{"compound": "hexagonal GaTe", "space_group": "P63/mmc", "method": "DFT-LDA", "bulk modulus B_0 [GPa]": 30, "experiment": "GaTe (C2/m): bulk modulus 36.1 GPa (high-pressure diffraction)"}
{"compound": "Ge2Zn3", "space_group": "No. 127", "system": "under an applied pressure of 12 GPa", "method": "DFT (PBE)", "relative volume change [%]": -13.66}
{"compound": "wurtzite GaN", "space_group": "P63mc", "method": "DFT (PBE)", "volume [Å^3/atom]": 12, "experiment": "volume 11.52 Å³/atom (diffraction)"}
{"compound": "Ga3In2N5", "space_group": "No. 5", "method": "SevenNet-l3i5 (machine-learned potential)", "volume [Å^3/atom]": 13}
{"compound": "HfO8Ti2V", "space_group": "No. 6", "method": "r2SCAN+D3(BJ)-ATM", "net magnetic moment μ [μB per atom]": 0.1}
{"compound": "La2Si2O7 (lanthanum disilicate)", "space_group": "No. 11", "system": "under biaxial strain of +1% in the (001) plane", "method": "HSE06 hybrid DFT", "calculated band gap E_g [eV]": 6.7}
{"compound": "MgO4Zn3", "space_group": "No. 8", "system": "Cm-type order, 46% pairs of dissimilar atoms", "method": "PBE0@PBE", "calculated band gap E_g [eV]": 3.8, "experiment": "Mg0.25Zn0.75O (alloy, wurtzite, P63mc): band gap 3.8 eV (film, 300 K, optical absorption)"}
{"compound": "trigonal Se", "space_group": "P3221", "system": "-4.5% uniaxial strain along [1-100]", "method": "PBE+D3(BJ)", "volume [Å^3/atom]": 24, "experiment": "unstrained Se (P3121): volume 27.26 Å³/atom (diffraction)"}
{"compound": "NaTlSe2", "space_group": "I-4m2", "method": "r2SCAN meta-GGA", "DOS within ~0.2 eV of E_F [states/eV per atom]": 0.372}
{"compound": "CHfNTi", "space_group": "No. 6", "system": "+1.6% [001] uniaxial strain, lateral dimensions fixed", "method": "LAK", "DOS within ~0.4 eV of E_F [states/eV per atom]": 0.287}
{"compound": "NaZnHBr2", "space_group": "Pmmm", "method": "PBEsol+D3(BJ)", "calculated minimum direct energy gap [eV]": 2.438}
{"compound": "CO2Ti2", "space_group": "No. 119", "system": "ε_[100] = +2%, uniaxial", "method": "PET-MAD-S 1.6 (machine-learned potential)", "minimum optical phonon frequency ω_min at the Γ point (imaginary modes negative) [cm^-1]": 164.8}
{"compound": "CoGe6Ni2", "space_group": "No. 139", "system": "under biaxial strain of -1% in the (001) plane", "method": "MACE-MPA-0 (machine-learned potential)", "strain energy E_s [meV per atom]": 1.855, "mean biaxial stress (tension positive) [GPa]": -1.916}
{"compound": "GeO4Si", "space_group": "No. 150", "system": "under an applied pressure of 6 GPa", "method": "HSE06@PBE", "calculated band gap E_g [eV]": 6.2}
{"compound": "GeSiW", "space_group": "No. 153", "system": "ε_[0001] = +0.75%, uniaxial", "method": "r2SCAN+D3(BJ)-ATM", "strain energy E_s [meV per atom]": 0.779, "uniaxial stress (tension positive) [GPa]": 2.359}
{"compound": "alpha-germanium telluride", "system": "under biaxial strain of -1.6% in the (11-20) plane", "method": "DFT (PBEsol)", "strain energy E_s [meV per atom]": 4.646, "mean biaxial stress (tension positive) [GPa]": -1.774}
{"compound": "SSeTi", "space_group": "No. 186", "method": "PBE+D3(BJ)", "remark": "doubtful", "DOS within ~0.2 eV of E_F [states/eV per atom]": 0.267}
{"compound": "Cd2SeTe", "space_group": "No. 31", "method": "r2SCAN meta-GGA", "longest Te bond length in the first coordination shell [Å]": 2.835}
{"compound": "Hf3Si8Zr5", "space_group": "No. 6", "system": "lattice fixed to that of Hf3Ti5Si8", "method": "SCAN", "DOS within ~0.4 eV of E_F [states/eV per atom]": 0.239}
{"compound": "Ta2O5 (tantala)", "space_group": "No. 55", "method": "SevenNet-0 (machine-learned potential)", "volume [Å^3/atom]": 19, "experiment": "Ta2O5 (Pmmm): volume 12.73 Å³/atom (diffraction)"}
{"compound": "LiAg7O4", "space_group": "C2/m", "system": "+3% biaxial strain in the (100) plane, other dimensions held", "method": "PBE+D3(BJ)", "calculated minimum direct energy gap [eV]": 0.330}
{"compound": "rock-salt calcium telluride", "system": "ε_[001] = -2%, uniaxial", "method": "PET-MAD-S 1.6 (machine-learned potential)", "strain energy E_s [meV per atom]": 3.663, "uniaxial stress (tension positive) [GPa]": -1.881}
{"compound": "Mg2AsCl", "space_group": "R3m", "system": "+2.25% uniaxial strain along [0001]", "method": "DFT (PBE)", "calculated band gap E_g [eV]": 0.0}
{"compound": "HfZrO4 (HZO)", "space_group": "No. 7", "method": "PET-MAD-S 1.6 (machine-learned potential)", "volume [Å^3/atom]": 11}